Calculated properties

When the (110) surface of zinc-blende GaP (F-43m) (9.6 Å film) is calculated with HSE06@PBE, the E_vac − E_VBM is 5.76 eV. Measurements on it find an ionisation energy of 5.95 eV ((110) face).
We ran r²SCAN+rVV10 on a (100) film of TiO2 (about 9 Å thick, with S for the outermost O) and found that its E_vac − E_VBM is 6.55 eV.
When a nanosheet of 1T-Sc2CCl2 (P-3m1) (3 layers) is calculated with r²SCAN+rVV10, the E_vac − E_VBM is 6.15 eV.
When the Sn2Ge2SeTe3(010) surface (Cm) (10.8 Å film) is calculated with LAK, the E_vac − E_VBM is 4.70 eV.
When a nanosheet of CrOBr is calculated with HSE, the E_vac − E_VBM is 6.95 eV.
We ran GGA-PBEsol on the Pb2SeTe(100) surface (C2/m) (14.5 Å film) and found that its E_vac − E_VBM is 4.12 eV.
We ran DFT-LDA on the chalcopyrite SnMgAs2(110) surface (4.3 Å film) and found that its E_vac − E_VBM is 5.55 eV.
When the Al3PAs2(010) surface (Cc) (6.0 Å film) is calculated with GGA-PBE, the E_vac − E_VBM is 5.44 eV.
When a nanosheet of CdI2-type MgBr2 (4 layers) is calculated with GGA-PBE, the E_vac − E_VBM is 7.28 eV.
When the (110) surface of ZnSnSb2 (I-42d) (4.4 Å film) is calculated with optB88-vdW, the E_vac − E_VBM is 4.83 eV.
We ran GGA-PBE on a sheet of 2H-WSSe (P63mc) (2 layers) (remark: doubtful) and found that its E_vac − E_VBM is 5.53 eV.
We ran r²SCAN on the HgP4(010) surface (P21/c) (10.4 Å film) and found that its E_vac − E_VBM is 5.10 eV.
We ran HSE06@PBE on a nanosheet of SnGeSSe (Pmc21) (2 layers) (remark: doubtful) and found that its E_vac − E_VBM is 5.16 eV.
When the SnGeO4(110) surface (I41md) (9.4 Å film) is calculated with HSE, the E_vac − E_VBM is 9.32 eV.
When the Li4SrCTe(11-20) surface (R3m) (10.6 Å film) is calculated with GGA-PBE (remark: doubtful: the cells may differ in a second way, such as a distortion that only some of them made, so their differences needn't come from the stated change), the E_vac − E_VBM is 2.65 eV.
We ran WC on the CuPt-ordered Ga2PAs(11-20) surface (R3m) (4.0 Å film) and found that its E_vac − E_VBM is 5.46 eV.